Simulation summary

Compound & Symmetry & Method & Average volume per atom [Å^3/atom] & experiment \\
\hline
Sr3Ag4Te & R-3m, rhombohedral & r2SCAN+rVV10 & 28.9 & - \\
LiIrAuIn4 & P4/mmm, tetragonal & PBE & 20.6 & - \\
Mo11Rh & Immm & r2SCAN & 15.5 & - \\
PbHgI4 & Cm, monoclinic & optB86b-vdW & 41.5 & - \\
LiLaTiO4 & P4/nmm & r2SCAN & 12.3 & volume 12.28 Å³/atom (diffraction) \\
InGeHSe4 & P2, monoclinic & r2SCAN+rVV10 & 25.1 & - \\
Tl4Ge3Te5 & P1 & r2SCAN+rVV10 & 33.0 & - \\
LiNbO3-type zinc metatitanate & R3c, rhombohedral & HSE06 & 10.2 & - \\
Li2ZrP2 & P-3m1, trigonal & r2SCAN & 17.1 & - \\
SrSb3 & Pm-3m, cubic & r2SCAN+rVV10 & 28.6 & - \\
BaB2C6 & Cm, monoclinic & r2SCAN & 13.4 & - \\
CaBiI & C2/m, monoclinic & r2SCAN+rVV10 & 38.3 & - \\